DFT results

At the r2SCAN+D3(BJ)-ATM level, Te3SeO8 (space group C2) shows a mean electronic relative permittivity of 4.922 and a long-wavelength refractive index (mean over directions) of 2.219. According to DFT (r2SCAN), Ta3N5 (space group Cmcm) (+1.5% biaxial strain in the (010) plane) (remark: without LO-TO splitting) has a highest zone-center phonon of 884 cm⁻¹. In the lab, Ta3N5 (orthorhombic Ta3N5, Cmcm) shows a highest zone-centre phonon of 910 cm⁻¹ (film, 300 K, Raman spectroscopy). According to DFT (PBEsol), Ag$_2$RhSc (space group No. 139) has a phonon-limited resistivity at 300 K of 13.0 μΩ cm. At the DFT (PBEsol) level, PdV$_8$ (space group No. 139) (under 3 GPa pressure) shows a lowest optical phonon at the zone centre (negative if imaginary) of 149.2 cm⁻¹. At the HSE06+D3(BJ) level, arsenic telluride (space group No. 12) shows a volume of 26.0 Å³ per atom. At the r2SCAN+SOC level, RuSr$_4$N$_4$ (space group No. 15) shows a density of states within about 0.4 eV of the Fermi level of 0.407 states/eV per atom. According to hybrid DFT (HSE06), ZnBe$_3$S$_2$Se$_2$ (space group No. 160) has a calculated band gap of 2.76 eV. According to hybrid DFT (HSE06), Be2Zn3CdSe2Te4 (space group C2) has a calculated smallest direct gap of 2.196 eV. According to PET-MAD-S 1.6 (machine-learned potential), AlGaZn$_2$Li (space group No. 119) (remark: without LO-TO splitting) has a highest zone-center phonon of 277 cm⁻¹. According to hybrid DFT (HSE06), Cu$_2$Ru (space group No. 71) (in the AgCu$_2$ lattice) has a calculated band gap of 0.00 eV. At the hybrid DFT (HSE06) level, PtMo$_3$GeSi$_3$ (space group No. 99) shows a density of states within about 0.2 eV of the Fermi level of 0.488 states/eV per atom. At the DFT-LDA level, Al$_5$In$_2$N$_4$As$_3$ (space group No. 160) shows a density of states within about 0.4 eV of the Fermi level of 0.240 states/eV per atom. At the PET-OMAD-S (machine-learned potential) level, ordered AlP$_{0.2}$Sb$_{0.8}$ (space group No. 82) (ε$_{biax}$ = +2.4% in the (001) plane) shows a volume of 27.7 Å³ per atom. According to DFT (r2SCAN), ZnRhMg (space group No. 38) (ε$_{biax}$ = +2% in the (100) plane) has a volume of 15.0 Å³ per atom. According to rev-vdW-DF2, TiHf$_2$S$_2$Se$_4$ (space group No. 12) has a formation energy of -1.44 eV per atom. At the r2SCAN+D3(BJ) level, ordered Sn$_{0.75}$Ge$_{0.25}$S$_{0.5}$Se$_{1.5}$ (space group No. 156) (ε$_{biax}$ = -1.6% in the (0001) plane) shows a volume of 24.1 Å³ per atom.